DFT results

## alpha-plumbous oxide, two-dimensional structure, 1 layer thick
HSE06@PBE results
CBM depth below vacuum: 1.8 eV

## vanadium nickel phosphide VNiP in F-43m, (110) surface plane, film 3.8 angstroms in thickness
DFT-PBEsol results
remark: doubtful
CBM depth below vacuum: 4.6 eV

## CaC2-I in I4/mmm, (110) surface, 10.8 Å film
DFT-PBEsol results
CBM depth below vacuum: 3.7 eV

## ordered Ge0.5Si0.5O2 in Cmmm, (010) surface plane, film 9.2 angstroms in thickness
PBE+D3(BJ) results
CBM depth below vacuum: 5.6 eV

## baddeleyite-type TiO2 in P21/c, (010) surface, 9.7 Å film
DFT-PBEsol results
CBM depth below vacuum: 2.2 eV
measured: TiO2 (phase not stated): electron affinity 4.1 eV (from conduction band minimum versus vacuum)

## aluminum(III) oxide in Pbcn, (010) surface plane, film 9.6 angstroms in thickness
optB88-vdW results
CBM depth below vacuum: 4.2 eV
measured: Al2O3 (phase not stated): electron affinity 1.92 eV

## BiSbTe3, neutral Bi-on-Sb antisite in a sheet, periodic cell with 20 atoms
DFT-PBE results
CBM depth below vacuum: 4.4 eV

## B1 rubidium chloride, (001) surface plane, film 9.8 angstroms in thickness
DFT (LDA) results
CBM depth below vacuum: 1.6 eV
measured: RbCl (Fm-3m): electron affinity 0.5 eV (film, photoelectric yield with synchrotron radiation)

## PbSnSSe in R3m, (11-20) surface plane, film 8.5 angstroms in thickness
DFT (LDA) results
CBM depth below vacuum: 3.8 eV

## GeSi3C3Sn in R3m, (11-20) surface plane, film 8.4 angstroms in thickness
DFT-PBEsol results
CBM depth below vacuum: 4.5 eV

## Al2InGaTeSe3 in Cm, sheet, 2 layers
PBE+D3(BJ) results
remark: doubtful
CBM depth below vacuum: 4.2 eV

## InGa2AlSb4 in R3m, (11-20) surface, 11.0 Å film
PBE+D3(BJ) results
CBM depth below vacuum: 4.0 eV